Formula & Space group & Case & Method & Remark & Result & measured \\
\hline
Ta2W2Mo3 & C2/m & - & DFT (PBEsol) & - & E_f -0.10 eV/atom & - \\
ZrGa2-type TiAl₂ & - & +2.4% uniaxial strain along [100] & optB88-vdW & - & lowest optical-branch frequency at the BZ center (negative for an imaginary mode) 189.9 cm-1 & - \\
Sn₂BiTaO₆ & Amm2, no. 38 & - & DFT-LDA & doubtful: it includes the strain energy of another functional's geometry & E_f -1.90 eV/atom & - \\
Sr₆N₂BiSb & Fm3̄m, no. 225 & - & PBEsol+D3(BJ) & - & volume per atom 26.3 Å^3/atom & - \\
PtFe₆Ge₂O₉ & I4̄2m, no. 121 & - & PBE+U & - & E_f -1.36 eV/atom & - \\
cubic ZnSe & - & - & DFT (PBEsol) & - & volume per atom 22.3 Å^3/atom & volume 22.76 Å³/atom (diffraction) \\
trirutile Li₂TiF₆ & - & -4.5% biaxial strain in the (001) plane & PET-MAD-S 1.6 (machine-learned potential) & without LO-TO splitting & top zone-centre optical mode 713 cm-1 & - \\
Bi₂Te₂Se & - & free-standing 2D crystal, +1% biaxial strain in its plane & DFT (PBE) & doubtful & valence band maximum below the vacuum level 5.97 eV & - \\
Bi₂Te₃ & R3̄m, no. 166 & +1.6% biaxial strain in the (0001) plane & PET-OMAD-S+D3(BJ) (machine-learned potential) & without LO-TO splitting & top zone-centre optical mode 135 cm-1 & unstrained Bi2Te3 (rhombohedral, R-3m): highest zone-centre phonon 133 cm⁻¹ (300 K, Raman) \\
Cu2MnSnS4 & Fmm2 & - & DFT (PBEsol) & - & calculated E_gap 0.00 eV & Cu2MnSnS4 (stannite, I-42m): band gap 1.59 eV (direct) \\
Si₃N₄ & P6₃/m, no. 176 & at 20 GPa, started as P63 & GFN1-xTB (tight binding) & - & volume per atom 10.4 Å^3/atom & Si3N4 (P63/m) at ambient pressure: volume 10.39 Å³/atom (150 K, diffraction) \\
MnPS₃ & C2/m, no. 12 & - & DFT (PBE) & doubtful: it includes the strain energy of another functional's geometry & E_f -0.38 eV/atom & - \\